Computed values

Within PBE+D3(BJ), Se-site As (As_Se) (3-fold site) in antimony selenide (Sb₂Se₃) [No. 62] (1 in 24) is found to have a length of lattice vector a of 11.76 angstrom, a unit-cell parameter b of 3.976 angstrom, a length of lattice vector c of 11.22 angstrom, an average nearest-neighbor distance at the 3-coordinate dopant site of 2.731 angstrom and a change in cell volume per atom of -0.370 %. MgGeBr₆ [No. 146] was studied in SevenNet-0+D3(BJ) (machine-learned potential), where its elastic constant C44 equals 2.46 GPa and its Poisson's ratio from the Hill-averaged bulk and shear moduli equals 0.300. Ge₃C [No. 187] was studied in GGA-PBEsol, where its formation enthalpy equals 0.58 eV per atom. Within GGA-PBE, As-site Si (Si_As) in In₃N₂As [No. 186] (25% Si) is found to have a length of lattice vector a of 3.742 angstrom, a length of lattice vector c of 19.57 angstrom, an average nearest-neighbor distance at the 4-coordinate dopant site of 2.629 angstrom and a change in cell volume per atom of -0.786 %. Within r²SCAN, In-site Pb (Pb_In) (site 2 of 2) in GaIn₂P₃ [No. 156] (1 in 8) (remark: doubtful: it includes the strain energy of another functional's geometry) is found to have a substitution energy of 1.82 eV. Within LDA, Cu2Sb-type diiron arsenide(100) (5.5 Å film) is found to have a theoretical electronic band gap of 0.00 eV. In the lab, bulk Fe2As (P4/nmm) shows a band gap of 0 eV (metallic, no gap). WCrTi₄N₆ [No. 12] was studied in PET-OMat-S (machine-learned potential), where its average volume per atom equals 9.6 Å³/atom. A 2D sheet of 2H-tantalum disulfide [No. 194] (2 layers) was studied in LDA (VWN), where its electronic DOS in a window of about ±0.2 eV centered on the Fermi energy equals 0.745 states/eV per atom. A neutral O interstitial defect (Oᵢ) in rocksalt scandium phosphide [No. 225] (32-atom cell, P-rich) was studied in GGA-PBE (remark: doubtful: it includes the strain energy of another functional's geometry), where its formation enthalpy equals -1.14 eV. Within GGA-PBEsol, TiGeSi₂N₄O₂ [No. 1] is found to have an average distance between Ti and its 4 nearest neighbours of 1.877 angstrom. InAlSc₂Y₄N₈ [No. 1] was studied in rev-vdW-DF2, where its hole effective mass (harmonic mean over directions) equals 0.751 m_0. Mo₂W₃ [No. 69] was studied in PET-OMat-S (machine-learned potential), where its average volume per atom equals 16.0 Å³/atom. Within GGA-PBEsol, N-site O (O_N) (next to 6 Hf) in Zr₂Hf₂N₃ [No. 160] (1 in 12) is found to have a substitution energy of -1.30 eV. Within GGA-PBEsol, AlGaIn₃As₅(112̄0) [No. 160] (4.2 Å film) is found to have an electron affinity of 3.69 eV. NbTa₂C₃ [No. 71] was studied in LDA, where its electronic DOS in a window of about ±0.2 eV centered on the Fermi energy equals 0.314 states/eV per atom. Within GGA-PBE, Zn₃Cd₂S₅(112̄0) [No. 160] (4.0 Å film) is found to have an electron affinity of 3.64 eV. Within GGA-PBE, a neutral Se vacancy (V_Se) in Zn₂SSe [No. 21] (under +0.75% of biaxial strain in the (110) plane ({100} on the underlying cubic axes), 32-atom cell) is found to have a theoretical maximum bandgap in the neighbourhood of the Fermi energy of 1.617 eV and a theoretical electronic gap between occupied and empty levels of 1.617 eV. GaIn₃P₄ [No. 38] was studied in GW (G₀W₀@PBE), where its theoretical electronic band gap equals 1.22 eV. Experimentally, In0.75Ga0.25P (P63mc) has a band gap of 1.6 eV (nanostructure, 10 K, photoluminescence assigned to band-to-band emission). Within GGA-PBE, a neutral P vacancy (V_P) in Al₄AsSb₂P [No. 6] (32-atom cell, from the pure elements) is found to have a formation enthalpy of 3.49 eV. Heusler SnCo₂Ti(110) (4.2 Å film) was studied in CHGNet 0.3.0 (machine-learned potential), where its E_surf equals 0.68 J/m^2. Within GGA-PBE, WRhO₂S₂(010) [No. 65] (8.0 Å film) is found to have an electronic DOS in a window of about ±0.2 eV centered on the Fermi energy of 0.633 states/eV per atom. B2 cobalt aluminide(110) [No. 221] (10.0 Å film) was studied in vdW-DF-cx, where its electronic DOS in a window of about ±0.2 eV centered on the Fermi energy equals 0.592 states/eV per atom. L10 PdPt [P4/mmm] was studied in LDA, where its electronic DOS in a window of about ±0.2 eV centered on the Fermi energy equals 1.809 states/eV per atom and its mean Fermi velocity ⟨vF⟩ equals 3.389 10⁵ m/s. Within GGA-PBEsol, the (0001) surface of CrSn2 [P6422] (12.4 Å film) is found to have a mean NN distance of 2.828 angstrom, a vertical distance between the film's topmost and bottommost nuclei of 10.25 angstrom and a shortest interatomic distance of 2.743 angstrom.